Within r2SCAN, trigonal PbGe8Si3 in P3m1 (remark: without LO-TO splitting) is found to have a highest zone-center phonon frequency of 390 cm-1.
Within r2SCAN, Ti2RhPtGa2 in P-6m2 (remark: without LO-TO splitting) is found to have a highest zone-center phonon frequency of 303 cm-1.
SrMg2H6 in P4/mmm was studied in PBE0 (remark: without LO-TO splitting), where its highest zone-center phonon frequency equals 1797 cm-1.
Within PBEsol, Sr2RuGa in R3m (+0.75% biaxial strain in the (0001) plane) (remark: without LO-TO splitting) is found to have a highest zone-center phonon frequency of 239 cm-1.
Ca2ScNbO6 in R-3 (on the lattice of Sr2ScNbO6) was studied in SevenNet-l3i5 (machine-learned potential) (remark: without LO-TO splitting), where its highest zone-center phonon frequency equals 729 cm-1.
rhombohedral InAl4As2P3 in R3m was studied in r2SCAN (remark: without LO-TO splitting), where its highest zone-center phonon frequency equals 458 cm-1.
Within r2SCAN, MgCu2Zn2O5 in R3m (remark: without LO-TO splitting) is found to have a highest zone-center phonon frequency of 581 cm-1.
Mg6SeTe5 in R3 (+1% biaxial strain in the (10-10) plane) was studied in PBEsol (remark: without LO-TO splitting), where its highest zone-center phonon frequency equals 273 cm-1.
RbC2N2Br in C2/m (on the lattice of KC2N2Br) was studied in r2SCAN (remark: without LO-TO splitting), where its highest zone-center phonon frequency equals 2228 cm-1.
Within r2SCAN, monoclinic ZrO2 in C2/m (remark: without LO-TO splitting) is found to have a highest zone-center phonon frequency of 769 cm-1. Experimentally, ZrO2 (monoclinic, P21/c) has a highest zone-centre phonon of 753 cm⁻¹ (powder, Raman spectroscopy).
Within PBEsol, tetragonal Hf4Al in I4/m (remark: without LO-TO splitting) is found to have a highest zone-center phonon frequency of 244 cm-1.
Within HSE06, tetragonal Ti3CuAl2 in P4/mmm (remark: without LO-TO splitting) is found to have a highest zone-center phonon frequency of 311 cm-1.